With DFT (r2SCAN), we obtain for CoAu2O5 (P-1) (remark: the magnetic order is undecided) a maximum local magnetic moment of 1.91 Bohr magnetons, a saturation magnetisation μ_0M_s of 0.31 T, a modulus of the electron spin polarization P(E_F) of 95 % and an energy advantage of parallel spin alignment over the best alternative arrangement of 3 meV per magnetic atom.

With DFT (r2SCAN), we obtain for Hf2Zr2Co2In5 (P2/m) a maximum local magnetic moment of 0.98 Bohr magnetons, a saturation magnetisation μ_0M_s of 0.00 T, a modulus of the electron spin polarization P(E_F) of 0.00 % and an energy advantage of parallel spin alignment over the best alternative arrangement of -27 meV per magnetic atom.

With r2SCAN+U, we obtain for RbVMo2O8 (P-3m1) a maximum local magnetic moment of 1.47 Bohr magnetons, a saturation magnetisation μ_0M_s of 0.00 T and an energy advantage of parallel spin alignment over the best alternative arrangement of -2 meV per magnetic atom.

With r2SCAN+rVV10, we obtain for MnIn31Te16S32 (Cm) (remark: the magnetic order is undecided) a maximum local magnetic moment of 3.87 Bohr magnetons, a saturation magnetisation μ_0M_s of 0.02 T and an energy advantage of parallel spin alignment over the best alternative arrangement of 0.0 meV per magnetic atom.

With r2SCAN+U, we obtain for BaLu7W8O32 (P1) (remark: the magnetic order is undecided) a maximum local magnetic moment of 0.41 Bohr magnetons, a saturation magnetisation μ_0M_s of 0.14 T and an energy advantage of parallel spin alignment over the best alternative arrangement of -1 meV per magnetic atom.

In the lab, NpGa3 (Pm-3m) shows an ordered moment of 1.56 μB (polycrystal, for Np, 237Np Mössbauer hyperfine field). With DFT (r2SCAN), we obtain for AuCu3-type NpGa3 a maximum local magnetic moment of 3.49 Bohr magnetons, a saturation magnetisation μ_0M_s of 0.00 T, a modulus of the electron spin polarization P(E_F) of 0.00 % and an energy advantage of parallel spin alignment over the best alternative arrangement of -41 meV per magnetic atom.

Calculations on Cu11V6O26 (P-1) with r2SCAN+U+rVV10 (remark: the magnetic order is undecided) yield a maximum local magnetic moment of 0.72 Bohr magnetons, a saturation magnetisation μ_0M_s of 0.02 T and an energy advantage of parallel spin alignment over the best alternative arrangement of -9 meV per magnetic atom.

With r2SCAN+rVV10, we obtain for Np3Te4 (I-43d) a maximum local magnetic moment of 4.01 Bohr magnetons, a saturation magnetisation μ_0M_s of 0.72 T, a modulus of the electron spin polarization P(E_F) of 99 % and an energy advantage of parallel spin alignment over the best alternative arrangement of 31 meV per magnetic atom.

With hybrid DFT (HSE06), we obtain for Ca3PdV12O32 (P-1) (remark: the magnetic order is undecided) a maximum local magnetic moment of 0.77 Bohr magnetons, a saturation magnetisation μ_0M_s of 0.07 T and an energy advantage of parallel spin alignment over the best alternative arrangement of 0.0 meV per magnetic atom.

Calculations on Ag16Hg8Ge7TcO32 (P2) with DFT (r2SCAN) (remark: the magnetic order is undecided) yield a maximum local magnetic moment of 0.40 Bohr magnetons, a saturation magnetisation μ_0M_s of 0.01 T, a modulus of the electron spin polarization P(E_F) of 4 % and an energy advantage of parallel spin alignment over the best alternative arrangement of 0.0 meV per magnetic atom.

With r2SCAN+U+rVV10, we obtain for KGdCuO3 (C2/m) a maximum local magnetic moment of 6.86 Bohr magnetons, a saturation magnetisation μ_0M_s of 0.00 T and an energy advantage of parallel spin alignment over the best alternative arrangement of -81 meV per magnetic atom.

Calculations on Ba2MgCu2 (R-3m) with r2SCAN+rVV10 (remark: the magnetic order is undecided) yield a maximum local magnetic moment of 0.07 Bohr magnetons, a saturation magnetisation μ_0M_s of 0.07 T and a modulus of the electron spin polarization P(E_F) of 14 %.

Calculations on GdV2O4 (Fddd) with r2SCAN+U+rVV10 yield a maximum local magnetic moment of 6.83 Bohr magnetons, a saturation magnetisation μ_0M_s of 0.00 T and an energy advantage of parallel spin alignment over the best alternative arrangement of -70 meV per magnetic atom.

Calculations on RuCu48Sn15 (Fmm2) with DFT (r2SCAN) (remark: the magnetic order is undecided) yield a maximum local magnetic moment of 1.03 Bohr magnetons, a saturation magnetisation μ_0M_s of 0.02 T, a modulus of the electron spin polarization P(E_F) of 8 % and an energy advantage of parallel spin alignment over the best alternative arrangement of 1 meV per magnetic atom.

Calculations on MnCu8 (I4/mmm) with DFT (r2SCAN) yield a maximum local magnetic moment of 3.91 Bohr magnetons, a saturation magnetisation μ_0M_s of 0.00 T, a modulus of the electron spin polarization P(E_F) of 0.00 % and an energy advantage of parallel spin alignment over the best alternative arrangement of -33 meV per magnetic atom.

With DFT (r2SCAN), we obtain for Gd24BiGa7O48 (Cm) (remark: the magnetic order is undecided) a maximum local magnetic moment of 6.86 Bohr magnetons, a saturation magnetisation μ_0M_s of 0.00 T and an energy advantage of parallel spin alignment over the best alternative arrangement of -3 meV per magnetic atom.